Calculated properties

| Formula | Symmetry | Case | Theory | Remark | Result | experiment |
|---|---|---|---|---|---|---|
| Al<sub>3</sub>Rh<sub>2</sub>Ti | #123 | - | HSE06 | - | computed band gap 0.00 eV | - |
| quartz-type GeO<sub>2</sub> | - | - | GW (G0W0 from r2SCAN) | - | computed widest gap near the Fermi level 6.448 eV; computed gap between filled and empty levels 6.448 eV | band gap 6.6 eV (hexagonal, quartz type) |
| Nb<sub>9</sub>Ta<sub>2</sub> | #12 | - | vdW-DF2 | - | density of states within about 0.4 eV of the Fermi level 1.429 states/eV per atom | - |
| Fe8Ga | I4/mmm | - | PBEsol | - | net magnetic moment 1.79 μB per atom | - |
| GeAsF5 | P1 | - | GW (G0W0 from PBEsol) | - | computed band gap 6.46 eV | - |
| AuBr<sub>4</sub>CuI<sub>2</sub>Rb<sub>2</sub> | #69 | - | HSE06 | - | density 4.590 g/cm³; mean distance to the nearest neighbour 2.752 Å; lattice constant a 11.07 Å; lattice constant b 11.49 Å; lattice constant c 11.43 Å; mean distance from I to its nearest neighbour 2.653 Å | - |
| SrAgIn2Sn | I4mm | neutral Sr vacancy, 25-atom cell, from the pure elements | HSE06 | doubtful: it includes the strain energy of another functional's geometry | formation energy 2.82 eV | - |
| Al<sub>6</sub>Cu<sub>2</sub>Ru(10-11) surface | #164 | 9.9 Å slab | LDA | doubtful: it includes the strain energy of another functional's geometry | surface energy 1.72 J/m² | - |
| CsKAgSb | Ama2 | neutral K vacancy, 32-atom cell, from the pure elements | PBEsol | - | formation energy 1.45 eV | - |
| CoIrScTi | #216 | neutral iridium monovacancy, 32-site supercell | PBEsol | - | mean outward shift of the defect site's first shell of neighbours -0.083 Å; largest shift of a host atom 0.201 Å | - |
| Cu<sub>4</sub>FeS<sub>2</sub>Se<sub>2</sub> | #42 | - | rMS-RPBEl | - | net magnetic moment 0.44 μB per atom | - |
| wurtzite InAs | P63mc | Na substituting for In, 1 in 18 | HSE12 | - | computed widest gap near the Fermi level 0.270 eV; largest spin moment on one atom 0.190 μB | InAs (wurtzite, P63mc): band gap 0.44 eV (nanostructure, 300 K, polarized photocurrent spectroscopy) |